Calculated properties

formula & symmetry & system & method & remark & result & experiment \\
\hline
cubic diamond (C) & - & uniaxial strain ε = -1.2% along [111] & GFN1-xTB (tight binding) & - & energy relative to the unstrained structure 3.312 meV atom⁻¹; uniaxial tensile stress (negative in compression) -16.00 GPa & - \\
C54 TiSi$_{2}$ & Fddd & ε$_{biax}$ = -0.8% in the (100) plane & HSE06 & - & electronic density of states near the Fermi level (within about 0.2 eV) 0.276 states/eV per atom & - \\
CuAu-ordered CuInS$_{2}$ & P$\bar{4}$m2 & - & PBEsol & - & wavenumber of the lowest-lying optical phonon at the Brillouin zone centre (negative if imaginary) 65.37 cm-1 & - \\
YScCTe & P6$_{3}$mc & keeping the YScCSe lattice & r2SCAN & - & intrinsic resistivity at 300 K 39.0 μΩ cm & - \\
Mn$_{8}$B$_{3}$C & P422 & - & PBEsol & - & electronic density of states near the Fermi level (within about 0.4 eV) 1.037 states/eV per atom; shear modulus (VRH average) 169.8 GPa; Young's modulus E in the Hill approximation 439.3 GPa; C$_{11}$ 576.4 GPa; C$_{12}$ 249.9 GPa; C$_{13}$ 262.7 GPa & - \\
Fe$_{6}$AlGe & P4/mmm & - & PBEsol & - & magnetic moment per atom 1.66 Bohr magnetons per atom & - \\
Ba$_{3}$HfZrTiO$_{9}$ & P3m1 & - & r2SCAN & doubtful: two programs disagree under PBEsol & ε(0) 74.6 & - \\
Na2PbI4 & Cmmm & +1.2% biaxial strain in the (001) plane & TASK & - & theoretical E$_{g}$^dir 4.411 eV & - \\
RhIr2Al3 & P4/mmm & - & r2SCAN & - & electronic density of states near the Fermi level (within about 0.2 eV) 0.207 states/eV per atom; polarization-averaged intraband plasma energy 4.284 eV; ħω_p,ab 4.309 eV; intraband plasma frequency ω$_{p}$ (E ∥ c) 4.234 eV; ρ × λ (directional average) 21.80 10⁻¹⁶ Ω m²; ρλ figure of merit for basal-plane transport 20.19 10⁻¹⁶ Ω m² & - \\
ZnTiTeO6 & P312 & - & SevenNet-0 (machine-learned potential) & without LO-TO splitting & highest optical phonon frequency at Γ 624 cm-1 & - \\
ScPt$_{3}$Al$_{2}$ & P4/mmm & - & PBEsol & - & ρ$_{0λ}$ along c 19.37 10⁻¹⁶ Ω m² & - \\
CsRbNa$_{2}$ZrTiO$_{6}$ & Amm2 & - & LDA & doubtful & directional harmonic mean hole mass ⟨1/m$_{h}$*⟩⁻¹ 1.610 m_0 & - \\
BaCo$_{2}$SbAs & I4mm & - & PBEsol & - & ΔE$_{f}$ -0.52 eV atom⁻¹ & - \\
InS & R3m & ε$_{biax}$ = -3.6% in the (0001) plane & r²SCAN+D4 & - & volume per atom 25.3 Å³ per atom & unstrained InS (Pnnm): volume 23.29 Å³/atom (diffraction) \\
CdHgZn$_{2}$S$_{4}$ & P$\bar{4}$2m & applied [110]–[001] shear of +1.8% & PET-OMAD-S (machine-learned potential) & - & wavenumber of the lowest-lying optical phonon at the Brillouin zone centre (negative if imaginary) 41.69 cm-1 & - \\
W$_{3}$Te & Pm$\bar{3}$n & - & SevenNet-l3i5 (machine-learned potential) & - & wavenumber of the lowest-lying optical phonon at the Brillouin zone centre (negative if imaginary) -45.89 cm-1 & - \\